Q: What does PET-MAD-S 1.6 (machine-learned potential) give for ordered Ga0.5Al0.5BN2 (space group R3m, No. 160) (+1% isotropic strain within the (0001) plane)?
A: The volume is 8.5 Å³/atom.

Q: What does SCAN give for MgTe (space group Fm-3m, No. 225)?
A: The volume is 26.2 Å³/atom.
Experiment gives MgTe (P63mc) a volume of 33.00 Å³/atom (diffraction).

Q: What does MACE-MPA-0 (machine-learned potential) give for Hf2S (space group P63/mmc, No. 194) (+1.2% isotropic strain within the (10-10) plane)?
A: The volume is 19.9 Å³/atom.

Task: estimate the AM05 result for Ba2ZrGeO6 (space group P4/mmm, No. 123).
Answer: volume 13.4 Å³/atom

Q: What does PET-OMat-S (machine-learned potential) give for Sc2ZrTiAg8 (space group I4/mmm)?
A: The volume is 18.6 Å³/atom.

Q: What does DFT (r2SCAN) give for Cu2NiO2 (space group P-3m1, No. 164)?
A: The volume is 9.8 Å³/atom.

Task: estimate the hybrid DFT (HSE06) result for FeRhCoSi (space group F-43m).
Answer: volume 12.4 Å³/atom

Task: estimate the DFT (r2SCAN) result for ordered FrRb2I2.5Br0.5 (space group C2/m, No. 12).
Answer: volume 52.7 Å³/atom

Q: What does DFT (r2SCAN) give for V2MoCr (space group Fm-3m, No. 225) ([110] axis strained uniaxially by -0.75%)?
A: The volume is 13.2 Å³/atom.

Q: What does DFT (r2SCAN) give for Ba2PdGa (space group R3m, No. 160)?
A: The volume is 39.2 Å³/atom.

Q: What does r²SCAN-L give for YRh2PtB (space group P4/mmm, No. 123)?
A: The volume is 15.2 Å³/atom.

Q: What does DFT-PBEsol give for enargite-type Cu3PS4 (-1.5% isotropic strain within the (010) plane)?
A: The volume is 16.5 Å³/atom.
Experimentally, unstrained Cu3PS4 (Pmn21) has a volume of 17.52 Å³/atom (diffraction).